compound	symmetry	case	functional	remark	VBM depth below vacuum [eV]	experiment
Li₂Sr₂CTe(1 0 0) surface	Pmn2₁, No. 31	8.2 Å thick film	HSE06@PBE	-	2.78	-
Sb₂SeTe₂	R3m, No. 160	nanosheet, thickness of 2 layers	LDA	doubtful	4.72	-
fluorite CdF₂(1 1 1) surface	-	15.8 Å thick film	PBE	-	8.26	CdF2 (Fm-3m): ionisation energy = 11.7 eV (photoemission threshold, UPS)
InGaSe₂	P3̄m1, No. 164	nanosheet, 1-layer slab	PBE+D3(BJ)	doubtful	6.05	-
BiSb3Te6	Pm	sheet, 1 layer	PBE+D3(BJ)	-	5.02	-
PtTe2	-	P substituting for Te in a sheet, 12.5% P	HSE06	doubtful	4.73	-
Bi₂Te₂Se	R3m, No. 160	nanosheet, thickness of 2 layers	HSE06@PBE	doubtful	4.97	-
WMo₂S₆	Cm, No. 8	nanosheet, thickness of 2 layers	PBE+D3(BJ)	doubtful	5.30	-
GaAl₅N₆(101̄0) surface	P31m, No. 157	14.1 Å thick film	PBE	-	5.84	-
TlSe(1 0 1) surface	I4/mcm, No. 140	10.3 Å thick film	HSE03	doubtful: the cells may differ in a second way, such as a distortion that only some of them made, so their differences needn't come from the stated change	5.22	-
GaAlSb₂(112̄0) surface	R3m, No. 160	4.4 Å thick film	PBE+D3(BJ)	-	4.97	-
In₃PAs₂(1 0 0) surface	I4̄m2, No. 119	6.4 Å thick film	PBEsol	-	4.98	-
orthorhombic ZnSiN₂(1 0 0) surface	Pna2₁, No. 33	13.1 Å thick film	PBEsol	-	5.61	-
rhombohedral Bi₂Se₃	R3̄m, No. 166	nanosheet, 1-layer slab	rev-vdW-DF2	-	6.15	-
In2CS	R3m	(11-20) surface, 7.6 Å film	PBEsol	-	4.96	-
CsCl-type CsI	Pm-3m	(110) surface, 16.5 Å film	r2SCAN	-	5.19	CsI (Pm-3m): ionisation energy = 6.4 eV (photoemission threshold)
3R-WS₂	-	nanosheet, thickness of 3 layers	r²SCAN+D3(BJ)-ATM	doubtful	5.32	WS2 (R3m): ionisation energy = 5.74 eV (film, 1 layer)
Cd2ZnSe3	I-4m2	(100) surface, 8.5 Å film	PBEsol	-	5.70	-
NaCl-type CaTe(1 1 0) surface	-	6.7 Å thick film	PBEsol	-	3.95	-
Li₂CaSiO₄(1 0 0) surface	I4̄2m, No. 121	12.6 Å thick film	rVV10	doubtful: the cell may not be fully relaxed	6.96	-
MgCl₂	Pmma, No. 51	nanosheet, 1-layer slab	r²SCAN+D3(BJ)	-	7.91	-
zinc-blende GaP(1 1 0) surface	F4̄3m, No. 216	11.7 Å thick film	r2SCAN	-	5.60	ionisation energy = 5.95 eV ((110) face)
Mg2HgZn2Te5	R3m	(11-20) surface, 9.1 Å film	RPBE	-	5.36	-
Ge2NBr	Pmn21	sheet, 1 layer	optB88-vdW	-	5.60	-